DFT results

Calculations on rhombohedral BiCsTe2 (R3m) with LDA yield a mean electron mass of 0.14 electron masses.
With PBEsol, we obtain for Ag2CuPS4 (Aem2) an energy relative to the I-4 order of 1.698 meV/atom and a hole mass (harmonic mean over directions) of 0.853 m_e.
With WC, we obtain for orthorhombic Co5Ni3 (Cmmm) a net moment of 1.28 μB per atom.
Calculations on α-plumbous oxide (applied [100]–[001] shear of +6.75%) with HISS yield a calculated smallest direct gap of 3.700 eV. Experiment gives unstrained PbO (P4/nmm) a smallest direct gap of 2.84 eV (300 K, optical absorption).
Calculations on monoclinic BiPSiZn (Cc) with TASK yield a mean electron mass of 0.37 electron masses.
With GW (G₀W₀@r2SCAN), we obtain for orthorhombic CdSe3Zn2 (Cmc21) a calculated smallest direct gap of 2.157 eV.
With MS0, we obtain for trigonal strontium metatantalate (SrTa2O6) (P-31m) (+2.4% (10-10) biaxial strain, out-of-plane dimension fixed) an energy relative to the unstrained cell of 10.18 meV/atom and a mean in-plane stress, positive in tension of 4.843 GPa.
Calculations on tetragonal Be2CdHgTe4 (I-42m) with PET-OMat-S (machine-learned potential) yield a volume of 29.0 Å³ per atom.
Calculations on brookite (titanium(IV) oxide) with PBEsol yield a hole mass (harmonic mean over directions) of 1.455 m_e and a median energy of the optical transitions of 4.978 eV. In experiments on TiO2 (anatase, I41/amd), the hole mass is 0.8 m_e.
With PBEsol, we obtain for rhombohedral Cs4CuRbSb2 (R-3m) (uniaxially strained by +2% along [1-100], zero transverse strain) an energy relative to the unstrained cell of 1.151 meV/atom and a uniaxial stress, positive in tension of 0.462 GPa.
With r²SCAN, we obtain for cubic Br6GaY (Fm-3m) an energy of formation of -1.42 eV per atom.
With CHGNet 0.3.0 (machine-learned potential), we obtain for Mn4FeRu3Ni4Ga4 (P-43m) a volume of 12.7 Å³ per atom.
With PBEsol, we obtain for Pb2Zn2S3Te (Amm2) (at 3 GPa) a volume of 25.3 Å³ per atom.
Calculations on rhombohedral lutetium sesquitelluride (Lu2Te3) (R-3m) with rev-vdW-DF2 yield a median energy of the optical transitions of 3.592 eV.
With r²SCAN, we obtain for orthorhombic CHfN2V3 (Imm2) an energy of formation of -1.03 eV per atom.
Calculations on orthorhombic Al6Fe5 (Immm) (biaxially strained by -0.5% in the (010) plane) with PBEsol yield a net moment of 0.39 μB per atom.
Calculations on rhombohedral Cr3CuTa2 (R-3m) with PET-OMat-S (machine-learned potential) yield an elastic constant C44 of 80.93 GPa, a Poisson's ratio (Hill average) of 0.329, a longitudinal speed of sound in a polycrystal of 5.278 km/s, a transverse speed of sound in a polycrystal of 2.667 km/s and an elastic Debye temperature of 371.7 K.
Calculations on monoclinic As2Bi6Ge3Sb (C2/m) with PET-MAD-S 1.6 (machine-learned potential) (remark: without LO-TO splitting) yield a top optical phonon of 155 cm⁻¹.
Calculations on rhombohedral AlN4NbTi2 (R3m) with SevenNet-0 (machine-learned potential) yield a lowest optical phonon at the zone centre (negative if imaginary) of 113.6 cm⁻¹.
Calculations on Nb2MoNi (P4/mmm) with LDA yield a volume of 15.0 Å³ per atom.
Calculations on monoclinic Ag5Mg (C2/m) with PBEsol yield a bulk modulus of 104 GPa.
With r²SCAN, we obtain for tetragonal GeHg2P4Si (I-4) a calculated band gap of 1.00 eV.
Calculations on C9H7P3 (P-1) with r2SCAN+D3(BJ) yield a density of 1.393 g/cm³, a mean distance to the nearest neighbour of 1.236 Å, a lattice constant a of 3.997 Å, a lattice constant b of 9.286 Å, a lattice constant c of 13.62 Å and a mean distance from the P site to its first shell of neighbours of 1.698 Å.
Calculations on cubic krypton (Kr) (Fm-3m) (P = 6 GPa) with MS1 yield a mean electron mass of 0.38 electron masses. As measured, Kr (solid, Fm-3m) at ambient pressure has an electron mass of 0.5 m_e (from Wannier series of methyl iodide impurity, impurity absorption spectra).
Calculations on BaSr2O3 (C2/m) with PBEsol yield a volume of 18.1 Å³ per atom.
Calculations on Pb2ZnHgTe4 (P2/m) (at 3 GPa) with HSE06 yield a calculated band gap of 0.00 eV.
Calculations on Ca3SeO6 (R-3) with r²SCAN yield an energy of formation of -2.39 eV per atom.
With HSE06+D3(BJ), we obtain for monoclinic BrI3Mg4Se2 (Cm) a volume of 25.9 Å³ per atom.
With HSE06, we obtain for monoclinic AlAu3BiSb (P21/m) (remark: doubtful: it includes the strain energy of another functional's geometry) an energy of formation of -0.10 eV per atom.
Calculations on monoclinic C2NY6 (C2/m) with rSCAN yield a density of states within about 0.2 eV of the Fermi level of 0.696 states/eV per atom.
With PBEsol, we obtain for cubic GaIrMgTi (F-43m) a volume of 14.7 Å³ per atom.
Calculations on tetragonal Al3Cu2 (I4/mmm) with HSE06 yield an energy of formation of -0.11 eV per atom.